Calculated properties

Au7Ag2In2 (space group C2/m, No. 12), (110) slab, 6.2 Å slab | PET-OMAD-S (machine-learned potential) (remark: doubtful: the cells may differ in a second way, such as a distortion that only some of them made, so their differences needn't come from the stated change) | surface energy γ 0.98 J m⁻²
Ta5WAl2C4 (space group P-3m1, No. 164), neutral Ta self-interstitial, 48 atoms/cell | r²SCAN (remark: doubtful: the cells may differ in a second way, such as a distortion that only some of them made, so their differences needn't come from the stated change) | N(E) within ~0.4 eV of EF 0.303 states/eV per atom
Mg5Zr4, (101)-cut slab, approximately 8 Å in thickness, {103}-oriented with respect to the parent tetragonal axes | GGA-PBEsol | N(E) within ~0.2 eV of EF 1.120 states/eV per atom
distrontium stannate (Sr2SnO4) (space group Cmce, No. 64), Re replacing Sn, 1 out of 4 | r²SCAN | substitutional energy 1.13 eV
Ag2Te3Mo3O16 (space group C2, No. 5), neutral Ag self-interstitial, vs. pure elements, 24 atoms/cell | GGA-PBEsol | defect formation energy 2.01 eV
MgLa2GeO6 (space group R-3, No. 148), Cd replacing La, 1 out of 6 | r²SCAN | net spin magnetization integrated over the cell 0.988 μB | maximum local spin moment 0.074 μB
Bi2In2Te5S (space group Pm) | rVV10 | average distance between S and its 3 nearest neighbours 2.690 Å | average distance between Te and its 3 nearest neighbours 3.095 Å
2H-silver aluminium oxide, (10-10) slab, 5.0 Å slab | HSE | average nearest-neighbor distance ⟨dNN⟩ 1.895 Å | z_max − z_min of the slab's atomic positions 4.432 Å | closest atom–atom distance 1.811 Å
YWN3 (space group C2/c, No. 15), (001) slab, 5.8 Å slab | GGA-PBEsol | ionization energy 5.31 eV
V2CGe (space group P6_3/mmc, No. 194), (11-20) slab, 7.4 Å slab | GAM | workfunction 3.98 eV
V2CoNi3 (space group C2) | GGA-PBEsol | atomic volume 10.9 Å³ per atom
BaSrCu (space group P1, No. 1), Zn replacing Cu (site 2 of 2), 1 out of 12 | r2SCANh | maximum local spin moment 0.108 μB
tellurium(VI) oxide (TeO3) (space group P6_322, No. 182), neutral missing Te atom, 48 atoms/cell | HSE | computed width of the largest electronic gap close to EF 1.952 eV | computed electronic gap between occupied and empty levels 1.952 eV | net spin magnetization integrated over the cell 6 μB | maximum local spin moment 0.835 μB [measured: undoped TeO3 (VF3-type rhombohedral (phase I, beta-TeO3), R-3c): band gap 3.25 eV (powder)]
Y5Ir4In (space group P4/mmm, No. 123) | PET-OMAD-S (machine-learned potential) | atomic volume 20.7 Å³ per atom
CsPbBiCl6 (space group P312, No. 149), (11-20) slab, 3.7 Å slab | PBEsol+D3(BJ) | ionization energy 6.61 eV
L12 PtNi3, Rh replacing Ni, 1 out of 24 | r2SCAN+rVV10 (remark: doubtful: it includes the strain energy of another functional's geometry) | substitutional energy 0.18 eV